Computed values

ordered Ge$_{0.5}$Si$_{0.5}$O$_2$ in Cmmm, under 6 GPa pressure by B1WC -> calculated band gap 5.21 eV
MgIn2HfO6 in R3, -3% uniaxial strain along [11-20] by HSEsol -> calculated band gap 4.15 eV
MgIr$_3$ in Imm2, -2.25% biaxial strain parallel to (001), zero out-of-plane strain by HSEsol -> calculated band gap 0.00 eV
Ca$_3$Mg$_2$Cu$_2$As$_4$ in P$\bar{3}$m1 by TASK -> calculated band gap 0.97 eV
MgZn$_2$S$_2$Te in P3m1 by M06-HF -> calculated band gap 6.53 eV
ScTaP in P4/nmm by WC -> calculated band gap 0.00 eV
ZnGa2PbN4 in #25 by HSE12 -> calculated band gap 0.75 eV
Ti$_3$MoCuNi in I4/mmm, -1% isotropic strain within the (110) plane by HSE06 -> calculated band gap 0.00 eV
delafossite copper aluminum dioxide in R$\bar{3}$m by HSE06 -> calculated band gap 3.49 eV
ordered Hg$_{0.5}$Zn$_{0.5}$S in Pna2$_1$ by HSE06 -> calculated band gap 1.71 eV
CsLiZnF$_6$ in P312, +3% [11$\bar{2}$0]/[1$\bar{1}$00] shear strain by MGGAC -> calculated band gap 0.00 eV
AlBP2 in P3m1 by HSE06 -> calculated band gap 1.20 eV
BaCd$_2$C$_3$N$_6$ in C2/m by evGW@r2SCAN -> calculated band gap 4.36 eV
L12 PtNi$_3$ in Pm$\bar{3}$m by LDA -> calculated band gap 0.00 eV
SrCo$_2$Al$_9$ in P6/mmm by HSE06 -> calculated band gap 0.00 eV [experiment: band gap = 0 eV (a metal, no gap)]
LaCaSi$_4$ in I$\bar{4}$m2, lattice parameters set to SrCaSi$_4$ values by SOGGA -> calculated band gap 0.00 eV
Y$_2$OSeF$_2$ in R$\bar{3}$m by evGW@r2SCAN -> calculated band gap 4.79 eV
Hf$_2$ZrVN$_4$ in P$\bar{6}$m2, lattice parameters set to Hf$_2$ZrTiN$_4$ values by r²SCAN -> calculated band gap 0.00 eV
ordered Hg$_{0.25}$Zn$_{0.75}$S$_{0.25}$Se$_{0.75}$ in Cm by DD-RSH-CAM -> calculated band gap 1.92 eV
Sc$_2$Bi$_3$Sb$_3$S$_{12}$ in R3 by GW (G₀W₀@HSE06) -> calculated band gap 2.87 eV
Li$_4$Sr$_3$SnPbN$_6$ in Cm, lattice parameters set to Li$_4$Sr$_3$SnGeN$_6$ values by PBEsol -> calculated band gap 1.23 eV
AgPS in Pnma, -1.2% isotropic strain within the (001) plane by SG4 -> calculated band gap 0.00 eV
RbInO$_2$ in R$\bar{3}$m by HSE06 -> calculated band gap 3.63 eV
gallium mononitride, +2.25% [11$\bar{2}$0]/[1$\bar{1}$00] shear strain by HSE06 -> calculated band gap 3.13 eV [experiment: unstrained GaN (P63mc): band gap = 3.4 eV (bulk)]